formula & space group & system & experimental value & theory & remark & result \\
\hline
Mg2SSe & R-3m & -2.4% biaxial strain in the (11-20) plane & - & PBEsol & - & lattice constant c 17.98 Å; density 3.649 g/cm³; mean distance to the nearest neighbour 2.575 Å; shortest distance from Mg to its first shell of neighbours 2.555 Å; longest distance from Mg to its first shell of neighbours 2.679 Å; strain normal to the (11-20) plane 1.479 % \\
LiSbS3 & R3c & - & - & PBE & - & volume 21 Å³ per atom \\
CdSb (cadmium antimonide) & Pbca & (001) in-plane biaxial strain of -1.5% & unstrained CdSb (Pbca): volume = 28.46 Å³/atom (diffraction) & MACE-MPA-0+D3(BJ) (machine-learned potential) & - & volume 28 Å³ per atom \\
hexagonal gallium(II) telluride & P63/mmc & - & GaTe (C2/m): formation enthalpy = -78 kJ/mol (298 K, calorimetry) & r²SCAN+D3(BJ)-ATM & - & energy of formation -0.4 eV per atom \\
Al2NP & P4/mmm & - & - & PBEsol & without LO-TO splitting & top optical phonon 546 cm⁻¹ \\
barium tin titanium oxide (Ba2SnTiO6) & Fm-3m & - & - & HSE03 & - & calculated band gap 4.2 eV \\
Fe3CoPt3Ni5 & Pmm2 & -2.25% biaxial strain in the (001) plane & - & r2SCAN & - & density of states within about 0.4 eV of the Fermi level 0.561 states/eV per atom; spin polarisation near the Fermi level -48.98 %; largest spin moment on one atom 3.287 μB; energy relative to the unstrained cell 11.61 meV/atom; mean in-plane stress, positive in tension -6.897 GPa \\
Li-Pt-Ga compound Li2PtGa & F-43m & - & - & LDA & - & lowest optical phonon at the zone centre (negative if imaginary) 163.9 cm⁻¹ \\
GeBi2Te4 & - & sheet & - & HSE06@PBE & - & calculated band gap 1.4 eV \\
Al3PAs2 & P3m1 & - & - & r²SCAN+rVV10 & - & volume 22 Å³ per atom \\
Na-Eu-Ga compound NaEuGa6 & P4/mmm & - & - & LDA & - & net moment 0.9 μB per atom \\
yttrium zirconium oxide (Y2ZrO5) & Cmcm & - & - & PBE & - & density 4.569 g/cm³; mean distance to the nearest neighbour 2.137 Å; lattice constant a 4.127 Å; lattice constant b 11.24 Å; lattice constant c 10.94 Å; mean distance from the Zr site to its 2 nearest neighbours 2.036 Å \\
titanium aluminum nitride (Ti4AlN3) & P63/mmc & +2% equibiaxial strain in (0001), other strain components zero & unstrained Ti4AlN3 (P63/mmc): highest zone-centre phonon = 596 cm⁻¹ (highest Raman-active mode, E1g, Raman spectroscopy) & PBEsol & without LO-TO splitting & top optical phonon 592 cm⁻¹ \\
Na3InF6 & Fm-3m & - & - & SCAN & - & mean electron mass 0.58 electron masses \\
ordered W0.5Mo0.5O3 & P4cc & (100) in-plane biaxial strain of -1.5% & - & r2SCAN & - & volume 13 Å³ per atom \\
Cs3KAg2Sb2 & Pm & - & - & PBE & - & shear modulus (Hill average) 5.47 GPa; Young's modulus (Hill average) 14.49 GPa; Poisson's ratio (Hill average) 0.325; longitudinal speed of sound in a polycrystal 2.178 km/s; transverse speed of sound in a polycrystal 1.109 km/s \\
hexagonal tungsten carbide & P-6m2 & (0001) in-plane biaxial strain of -1.5% & - & PET-OMAD-S (machine-learned potential) & - & energy relative to the unstrained cell 11.03 meV/atom; mean in-plane stress, positive in tension -11.70 GPa \\
Sb2AlP3 & P3m1 & - & - & PBE & - & energy of formation 0.0 eV per atom \\
Pt-Ni-Al compound PtNiAl2 & P4/mmm & - & - & PBEsol & - & lattice constant a 2.971 Å; lattice constant c 5.907 Å; density 9.803 g/cm³; mean distance to the nearest neighbour 2.537 Å; shortest distance from Ni to its first shell of neighbours 2.504 Å; longest distance from Ni to its first shell of neighbours 2.504 Å \\
ordered WS0.5Se1.5 & P3m1 & - & - & PBE & doubtful: it includes the strain energy of another functional's geometry & energy of formation -0.6 eV per atom \\
hafnium aluminum carbide (Hf5Al2C3) & R-3m & uniaxially strained by -3.6% along [11-20] & - & PET-OMAD-S (machine-learned potential) & - & volume 15 Å³ per atom \\
PtNi3Ti2Si2 & Pm & +1.2% uniaxial strain along [001] & - & PBEsol & - & volume 13 Å³ per atom \\
Co-Pd-Ni compound CoPd3Ni2 & Amm2 & (001) in-plane biaxial strain of +3% & - & EAM (force field) & - & volume 14 Å³ per atom \\
WP (tungsten phosphide) & Fm-3m & at 2.5 gigapascals & - & RPBE & doubtful & mean Fermi velocity 5.546 10⁵ m/s \\
Sn2CGe & R3m & - & - & PBE+D3 & - & density of states within about 0.2 eV of the Fermi level 0.340 states/eV per atom; mean Fermi velocity 9.186 10⁵ m/s \\
Fe2OF3 & Pmn21 & - & - & r2SCAN & not the ground state; doubtful: it includes the strain energy of another functional's geometry & energy relative to the Amm2 structure -5.37 meV/atom \\
TiSiO4 (titanium orthosilicate) & Cmmm & at the lattice parameters of GeSiO4 & - & PBE & doubtful & mean electronic relative permittivity 5.618; long-wavelength refractive index (mean over directions) 2.370 \\
B2Al2P3As & Amm2 & - & - & r2SCAN & doubtful: it includes the strain energy of another functional's geometry & energy of formation -0.3 eV per atom \\
tantalum vanadium sulfide (TaVS5) & Pm & at 6 gigapascals & - & PBEsol & - & density of states within about 0.2 eV of the Fermi level 0.400 states/eV per atom \\
tetragonal zircon bismuth orthovanadate & I41/amd & at 6 gigapascals & BiVO4 (I41/amd) at ambient pressure: a = 7.3, c = 6.457 Å (powder); BiVO4 (dreyerite, I41/amd) at ambient pressure: density = 6.25 g/cm³ (X-ray) & PBEsol & - & lattice constant a 7.170 Å; lattice constant c 6.363 Å; density 6.577 g/cm³; mean distance to the nearest neighbour 1.810 Å; shortest distance from O to its first shell of neighbours 1.707 Å; longest distance from O to its first shell of neighbours 1.707 Å \\
Fe3Ge & Pm-3m & - & - & PBEsol & - & lowest optical phonon at the zone centre (negative if imaginary) 174.7 cm⁻¹ \\
AlInB2Sb4 & P222 & - & - & PBEsol & - & density of states within about 0.2 eV of the Fermi level 0.382 states/eV per atom \\